LDA run on PbGe3SeSTe2 in Pm finished: calculated widest DOS gap near the Fermi level E_F = 0.284 eV, calculated energy gap between occupied and unoccupied states = 0.284 eV
GGA-PBEsol run on AlN (aluminum nitride), at a (0001) biaxial strain of +1% finished: calculated widest DOS gap near the Fermi level E_F = 3.938 eV, calculated energy gap between occupied and unoccupied states = 3.938 eV [expt.: unstrained AlN (wurtzite, P63mc): band gap 6.2 eV (300 K, direct)]
PBE0@PBE run on Mo3S4Se2, I incorporated on the S sublattice (I_S) (site 3 of 4) in a sheet, on 1 of 12 sublattice sites (remark: doubtful) finished: calculated widest DOS gap near the Fermi level E_F = 1.380 eV
GGA-PBE run on ordered In0.25Ga0.75Te0.25Se0.75 in P3m1, (0001) biaxial strain ε_∥ = -0.75%, ordered-cell indexing finished: calculated widest DOS gap near the Fermi level E_F = 0.502 eV, calculated energy gap between occupied and unoccupied states = 0.502 eV
HSE06@PBE run on GaBN2 in P3m1 finished: calculated widest DOS gap near the Fermi level E_F = 4.439 eV, calculated energy gap between occupied and unoccupied states = 4.439 eV
GGA-PBE run on NiAs-type magnesium sulfide in P6_3/mmc, Li incorporated on the Mg sublattice (Li_Mg), on 1 of 18 sublattice sites finished: calculated widest DOS gap near the Fermi level E_F = 3.370 eV, calculated energy gap between occupied and unoccupied states = 0.000 eV
r²SCAN run on Lu3InN4 (lutetium indium nitride) in C2/m, neutral vacancy on the N sublattice (V_N) (next to 2 In and 4 Lu), supercell size: 32 atoms finished: calculated widest DOS gap near the Fermi level E_F = 0.898 eV, calculated energy gap between occupied and unoccupied states = 0.000 eV
HSE06@PBE run on ordered InSe0.5S0.5 in R3m, neutral S-on-Se antisite (S_Se), supercell size: 28 atoms finished: calculated widest DOS gap near the Fermi level E_F = 1.080 eV, calculated energy gap between occupied and unoccupied states = 1.080 eV
HSE06@PBE run on ordered Sb2S1.5Se1.5 in Pm, neutral vacancy on the S sublattice (V_S) (site 2 of 6), supercell size: 40 atoms finished: calculated widest DOS gap near the Fermi level E_F = 1.341 eV, calculated energy gap between occupied and unoccupied states = 1.341 eV [expt.: Sb2S1.5Se1.5 (alloy, Pnma): band gap 1.33 eV (nanostructure, optical absorption)]
r²SCAN run on ordered AlTa0.25Nb0.75O4 in Immm, Ge incorporated on the Al sublattice (Ge_Al) (site 1 of 2), on 1 of 4 sublattice sites finished: calculated widest DOS gap near the Fermi level E_F = 1.196 eV, calculated energy gap between occupied and unoccupied states = 0.340 eV
HSE run on LiHS (lithium hydrosulfide) in Pmc2_1 finished: calculated widest DOS gap near the Fermi level E_F = 4.654 eV, calculated energy gap between occupied and unoccupied states = 4.654 eV
HSE06@PBE run on InGa2AlP4 in P-4m2 finished: calculated widest DOS gap near the Fermi level E_F = 2.132 eV, calculated energy gap between occupied and unoccupied states = 2.132 eV
PBE+D3 run on 4H-silicon carbide, neutral C-on-Si antisite (C_Si) (site 2 of 2), supercell size: 32 atoms finished: calculated widest DOS gap near the Fermi level E_F = 1.477 eV, calculated energy gap between occupied and unoccupied states = 1.477 eV [expt.: undoped SiC (4H, P63mc): band gap 3.2 eV (scanning tunnelling spectroscopy)]
r2SCAN+rVV10 run on KScO2 (potassium scandium oxide) in R-3m finished: calculated widest DOS gap near the Fermi level E_F = 4.165 eV, calculated energy gap between occupied and unoccupied states = 4.165 eV
rev-vdW-DF2 run on ordered W0.5Mo0.5Se0.5Te1.5 in P3m1, Sb incorporated on the Te sublattice (Sb_Te) (site 2 of 3), on 1 of 12 sublattice sites finished: calculated widest DOS gap near the Fermi level E_F = 0.462 eV, calculated energy gap between occupied and unoccupied states = 0.000 eV
LDA run on ordered NaCl0.8Br0.2 in R-3m, neutral H interstitial defect (H_i), supercell size: 30 atoms (remark: doubtful) finished: calculated widest DOS gap near the Fermi level E_F = 1.686 eV